formula & symmetry & system & functional & result & experimental value \\
\hline
cristobalite SiO2 & P4_12_12 & - & r2SCAN & n (E ⊥ c) 1.484; refractive index for polarisation parallel to the c-axis 1.481 & refractive index = 1.522 (keatite, at 589 nm, in the basal plane), refractive index = 1.484 (powder, at 589 nm, along c, grain immersion in white light) \\
MgNiP2O7 & C2 & - & PBEsol+U & maximum TSM electromechanical coupling k² 3.4 %; highest e_31,f under substrate clamping 0.68 C/m2; highest figure of merit for piezoelectric energy harvesting 4.3 GPa & - \\
γ-FeO(OH) & Cmc2_1 & - & r2SCAN+U+rVV10 & specific heat at constant volume at 298 K 0.689 J g⁻¹ K⁻¹ & - \\
monoclinic Cu2ZnSiTe3S & Cm & T = 600 K & r2SCAN & lattice thermal conductivity κ_L 2.7 W/(m·K); monoisotopic lattice thermal conductivity 2.8 W/(m·K); lattice thermal conductivity at a grain size of 100 nm 1.7 W/(m·K); lattice component of thermal diffusivity 1.6 mm²/s; constant-volume volumetric heat capacity ρc_v 1.68 MJ/(m³ K); anharmonic phonon linewidth as a percentage of phonon frequency (weighted by heat capacity) 5.0 & - \\